Computed values

With PBEsol+SOC, we obtain for NdPd₂Sn₂ [I4/mmm] (uniaxial [100] strain of -3%, laterally clamped) a maximum local spin moment of 3.127 μ_B and a magnitude of the largest atomic orbital magnetic moment of 2.318 μ_B.

With HSE03, we obtain for NiPd₂ [I4/mmm] (spin-restricted) a calculated E_g of 0.00 eV.

With DFT (r2SCAN), we obtain for GaIr₂Zn [Fm3̄m] a calculated E_g of 0.00 eV.

With rSCAN, we obtain for Al₂AsB₂P₃ [P3m1] an average volume per atom of 16.4 Å3/atom.

With evGW0@r²SCAN, we obtain for bismuth dioxide [C2/c] (+2% biaxial strain parallel to (001)) a calculated E_g of 2.34 eV. Experimentally, unstrained BiO2 (C2/c) has an optical gap of 2.0 eV (at an unstated temperature).

Calculations on Ti3NiS6 [R-3] with AM05 yield a DOS within ~0.2 eV of E_F of 0.361 states/eV per atom.

Calculations on Bi2O3 [P31c] (-3.6% biaxial strain in the (0001) plane) with DFT (r2SCAN) yield an elastic strain energy of 19.77 meV per atom and a mean in-plane stress σ_∥ (positive = tensile) of -5.776 GPa.

Calculations on rocksalt scandium monoselenide [Fm3̄m] with hybrid DFT (HSE06) yield a DOS within ~0.2 eV of E_F of 0.469 states/eV per atom and a ⟨v_F⟩ of 8.727 10⁵ m/s.

With PBEsol+DMFT, we obtain for CoPt2Cu3 [Pmmm] (+1.5% biaxial strain in the (001) plane) a calculated E_g of 0.00 eV.

With DFT (PBEsol), we obtain for Br₅Cs₂In [P4/mmm] (at the lattice parameters of Cs₂InCl₅) a calculated E_g of 1.50 eV.

Calculations on HfLaO₆Sb [P312] (-0.5% biaxial strain parallel to (112̄0)) with MS1 yield a median ħω of optical transitions of 9.172 eV, an elastic strain energy of 0.572 meV per atom and a mean in-plane stress σ_∥ (positive = tensile) of -0.996 GPa.

With AM05, we obtain for Bi₂Nb₃VZr₃ [P6̄2m] (remark: doubtful: it includes the strain energy of another functional's geometry) an enthalpy of formation of -0.10 eV/atom.

Calculations on FeCo2B [Pnma] with DFT (r2SCAN) (remark: doubtful: it includes the strain energy of another functional's geometry) yield an enthalpy of formation of -0.18 eV/atom.

Calculations on PbSSeZn [R3m] with PET-OMAD-S (machine-learned potential) (remark: doubtful: the cell is unstable against strain in DFT) yield a single-crystal elastic constant C44 of 26.80 GPa, a Hill-averaged Poisson ratio of 0.365, a longitudinal sound velocity v_l (polycrystalline) of 3.526 km/s, a v_t (polycrystal) of 1.624 km/s and a Debye temperature (elastic) of 195.7 K.

Calculations on CsAu [Pm-3m] (at 2 GPa) with DFT (PBEsol) yield a CBM effective mass of 0.18 m₀.

With BEEF-vdW, we obtain for CaSScSe [R3m] an enthalpy of formation of -1.90 eV/atom.